DFT results

DD-r2SCANH predicts that Ba4Ga6O12S (I-43m) has a calculated bandgap energy of 4.77 eV. DFT (PBEsol) predicts that monoclinic Ca4PbSeI2 (P2/m, No. 10) has a density of states N(E) averaged over approximately EF ± 0.2 eV of 0.205 states/eV per atom. DFT (r2SCAN) gives tetragonal Ti5In4 (I4/mmm, No. 139) an average volume per atom of 19.0 Å³/atom. DFT (PBEsol) gives hexagonal EuGaSi (P63/mmc, No. 194) a density of states N(E) averaged over approximately EF ± 0.4 eV of 2.249 states/eV per atom, a spin polarization P close to the Fermi level of 83.21 % and a maximum site-projected spin moment of 6.487 μB. PET-OMAD-S (machine-learned potential) gives orthorhombic MgYAu2 (Amm2, No. 38) a Hill shear modulus of 25.47 GPa, an E_Hill of 68.98 GPa, an energy relative to the P63/mmc phase of 95.96 meV atom⁻¹, a Poisson's ratio νH in the Hill approximation of 0.354, a speed of sound (longitudinal, polycrystalline) of 3.366 km/s and a transverse sound velocity vt of the polycrystalline aggregate of 1.599 km/s. r2SCAN+rVV10 predicts that monoclinic MgSn2I6 (C2/m, No. 12) has a lattice parameter a of 18.80 Å, a cell length b of 4.348 Å, a c lattice constant of 8.784 Å, a mass density of 4.828 g cm⁻³, a mean NN distance of 3.030 Å and a conventional unit cell angle β of 101.5 °. BKS (force field) predicts that coesite (silicon dioxide) (-1.6% uniaxial strain along [001]) has an average volume per atom of 11.5 Å³/atom. Experiment gives unstrained SiO2 (C2/c) a volume of 11.39 Å³/atom (diffraction). DFT (LDA) predicts that rhombohedral PbBi2S4 (R-3m, No. 166) has a ΔHf of -0.57 eV atom⁻¹. DFT (PBEsol) gives tetragonal TaIr3Ga2 (P4/mmm, No. 123) (at 5 GPa) a density of states N(E) averaged over approximately EF ± 0.2 eV of 0.270 states/eV per atom, a Hill shear modulus of 122.7 GPa, an E_Hill of 322.8 GPa, a single-crystal elastic constant C11 of 486.1 GPa, a single-crystal elastic constant C12 of 166.7 GPa and a single-crystal elastic constant C13 of 226.2 GPa. DFT (PBEsol) gives cubic NiAuCuIn (F-43m, No. 216) an average volume per atom of 14.5 Å³/atom. PET-OMat-S (machine-learned potential) gives orthorhombic TiTaNi2Al4 (Pmm2, No. 25) an average volume per atom of 14.5 Å³/atom. revTPSS gives monoclinic InB3NP3 (Pm, No. 6) (remark: doubtful: it includes the strain energy of another functional's geometry) a ΔHf of 0.03 eV atom⁻¹.